Simulation summary

Within r2SCAN meta-GGA, YCo2Si2 (space group I4/mmm) is found to have a volume of 14.4 Å³ per atom. Ni5Nb (space group F-43m) (3 GPa) was studied in TM, where its volume equals 11.4 Å³ per atom. Pt2Lu2O7 (space group Fd-3m) (-1.2% equibiaxial strain in (111)) was studied in PET-OMAD-S (machine-learned potential), where its volume equals 11.4 Å³ per atom. Within PET-OMat-S (machine-learned potential), Cd5ZnS2Te4 (space group Cm) is found to have a volume of 31.5 Å³ per atom. Within DFT (PBEsol), Al2Ta (space group Pnma) is found to have a volume of 15.9 Å³ per atom. Within r2SCAN meta-GGA, AlCu2Ti (space group P6_3/mmc) (+0.75% equibiaxial strain in (0001)) is found to have a volume of 14.0 Å³ per atom. Experimentally, unstrained AlCu2Ti (Fm-3m) has a volume of 13.66 Å³/atom (diffraction). spinel Ni2GeO4 was studied in HSE06 hybrid DFT, where its volume equals 9.9 Å³ per atom. SrRh2S6 (space group P-31m) was studied in r2SCAN-L, where its volume equals 20.4 Å³ per atom. Mg2Cd3Se5 (space group I-4m2) was studied in BLYP, where its volume equals 29.7 Å³ per atom. Within DFT (PBEsol), Ni3PtFe2 (space group P4/mmm) (-2.4% equibiaxial strain in (001)) is found to have a volume of 11.3 Å³ per atom. Within r2SCAN meta-GGA, ordered Y2CoIn0.5Ga1.5 (space group Cm) (+3% [010] uniaxial strain) is found to have a volume of 21.1 Å³ per atom. SrScAgTe3 (space group C2/m) was studied in WC, where its volume equals 29.2 Å³ per atom. Within HSE06 hybrid DFT, Ti3HfC3Si (space group R3m) (+1% [0001] uniaxial strain) is found to have a volume of 12.2 Å³ per atom. Within r2SCAN meta-GGA, Sc4AsTeSeS (space group Imma) (ordering with Imma symmetry, 100% of pairs unlike) is found to have a volume of 20.8 Å³ per atom. β-TaNO (space group P21/c) was studied in r2SCAN+SOC, where its volume equals 10.7 Å³ per atom. Measurements on it find a volume of 10.76 Å³/atom (diffraction). Within DFT (PBEsol), ZrMn6AlIn3Sn2 (space group P-6m2) (spins alternating (10-11) planes) is found to have a volume of 16.3 Å³ per atom. Within DFT (PBEsol), Cu2AgNi (space group P2/m) is found to have a volume of 12.5 Å³ per atom. AlNaSe2 (space group P-3m1) was studied in PBEsol+D3(BJ), where its volume equals 20.2 Å³ per atom. When AlNaSe2 (C2/c) is measured, the volume is 24.88 Å³/atom (diffraction). GaTi2N MAX phase (+2.25% [0001] uniaxial strain) was studied in DFT (PBEsol), where its volume equals 12.8 Å³ per atom. AgC2N3 (space group Cmcm) was studied in rVV10, where its volume equals 14.1 Å³ per atom. As measured, AgC2N3 (Pnma) has a volume of 14.53 Å³/atom (diffraction). Within DFT (PBEsol), Hf2InN (space group R-3m) (-1% uniaxial strain along [11-20]) is found to have a volume of 16.3 Å³ per atom. SrAg2CuF8 (space group I-4) was studied in DFT (PBEsol), where its volume equals 13.1 Å³ per atom. CH4P2Se (space group P2_12_12) (0.5 GPa) was studied in rVV10, where its volume equals 15.0 Å³ per atom. Within r2SCAN meta-GGA, RuAsTe (space group P2_1) is found to have a volume of 19.9 Å³ per atom. ordered Mg0.5Hg0.5Se0.25Te0.75 (space group P3m1) was studied in r2SCAN meta-GGA, where its volume equals 33.2 Å³ per atom. Within HSE06 hybrid DFT, InSiGe2C3N (space group Pm) is found to have a volume of 12.2 Å³ per atom. Within rev-vdW-DF2, Si2C3 (space group Imm2) (at 2 GPa) is found to have a volume of 10.1 Å³ per atom. Within PET-OMat-S (machine-learned potential), AgYLa2 (space group I4/mmm) is found to have a volume of 31.0 Å³ per atom. Al3Ru (space group P6_3/mmc) (+2% equibiaxial strain in (11-20)) was studied in r2SCAN meta-GGA, where its volume equals 15.6 Å³ per atom. Within PET-OMAD-S (machine-learned potential), In2NiCu2Ag3 (space group R3m) (10 GPa) is found to have a volume of 14.5 Å³ per atom. HfSi3C4 (space group Amm2) (ordering with Imm2 symmetry, 42% of pairs unlike) was studied in DFT-LDA, where its volume equals 11.4 Å³ per atom. Co2S (space group Cmcm) (8 GPa) was studied in rev-vdW-DF2, where its volume equals 12.5 Å³ per atom.